According to PET-OMat-S (machine-learned potential), Na2Ge2Br3I3 (Pmmm) (at 1.5 GPa) has a cell volume per atom of 35.1 A^3/atom.

According to WC, V6AlSb (Pm-3) (remark: doubtful: it includes the strain energy of another functional's geometry) has a formation energy from the elements of -0.18 eV per atom.

According to PBEsol, tetragonal Pb₆S₃Se₂Te (#123) has a cell volume per atom of 28.0 A^3/atom.

At the PBE+D3(BJ) level, CuSnO2 (Imma) (on the lattice of CdSnO2) shows a magnetic moment of 0.25 Bohr magnetons per atom.

According to PBEsol, cubic GaAl₃N₄ (#215) (-1% biaxial strain parallel to (001)) has a strain energy per atom of 1.875 meV atom⁻¹ and an average in-plane normal stress (+ tensile, − compressive) of -2.817 GPa.

At the HSE03 level, a sheet of WMoS4 (+3% uniaxial strain in its plane, at right angles to a shortest lattice vector, other dimensions held) shows a calculated minimum direct band gap of 2.001 eV.

At the PBEsol level, tetragonal Mn₂CuAgIn₈ (#89) (remark: doubtful: it includes the strain energy of another functional's geometry) shows a formation energy from the elements of 0.06 eV per atom.

According to HSE06@PBE, monoclinic WMoS₃Se (#8) has a calculated bandgap energy of 1.32 eV.

According to r2SCAN, Au3Ag2In2Si3 (Pm) has a density of electronic states g(E) within roughly 0.2 eV on either side of the Fermi level of 0.318 states/eV per atom.

According to HSE06@PBE, alpha-AlPO₄ (strained +4.5% in shear between [0001] and [112̄0]) has a calculated minimum direct band gap of 7.517 eV.

According to SevenNet-0+D3(BJ) (machine-learned potential), MgZnO2 (Pmn21) (remark: without LO-TO splitting) has a top zone-centre optical mode of 548 cm⁻¹.

According to PET-OMAD-S (machine-learned potential), rhombohedral In₃GaO₆ (#146) (-2% biaxial strain parallel to (0001)) has a strain energy per atom of 9.446 meV atom⁻¹ and an average in-plane normal stress (+ tensile, − compressive) of -6.523 GPa.

At the PBE level, tetragonal Si₂GeSn (#115) (+2.4% biaxial strain parallel to (001)) shows a strain energy per atom of 9.656 meV atom⁻¹ and an average in-plane normal stress (+ tensile, − compressive) of 2.480 GPa.

According to PBEsol, hexagonal CdCePd (#189) has a cell volume per atom of 21.8 A^3/atom.

According to mBJ, tetragonal Ca₂ZrTiO₆ (#123) has a calculated bandgap energy of 2.57 eV.

At the MACE-MPA-0 (machine-learned potential) level, delta′-NbN (#194) (remark: without LO-TO splitting) shows a top zone-centre optical mode of 613 cm⁻¹.

At the SevenNet-l3i5+D3(BJ) (machine-learned potential) level, BaZrSi2O7 (Imma) shows a formation energy from the elements of -2.74 eV per atom.

According to PBEsol, orthorhombic SiO₂ (#46) (-1% biaxial strain parallel to (001)) (remark: doubtful) has a directionally averaged hole effective mass (harmonic mean) of 3.687 m_0.

At the PBEsol level, Hf3Co3Ge2Si (P-6) shows a calculated bandgap energy of 0.00 eV.

At the LDA level, L12 PtFe₃ shows a magnetic moment of 2.02 Bohr magnetons per atom. In experiments on it, the saturation moment per atom is 2.2 μB (Cu3Au (L1_2) type, ordered, extrapolated to 0 K, magnetization).

At the PBE level, PdCo5 (P-6m2) shows a cell volume per atom of 11.8 A^3/atom.

According to PBE, Ru2CoCuAl2 (P4/mmm) has a calculated bandgap energy of 0.00 eV.

According to PBEsol, monoclinic YInGaN₃ (#12) (at p = 3 GPa) has an electron band mass of 0.12 m_0.

According to MACE-MPA-0 (machine-learned potential), LiI (P63mc) has a cell volume per atom of 33.7 A^3/atom. Measurements on LiI (Fm-3m) find a volume of 27.00 Å³/atom (diffraction).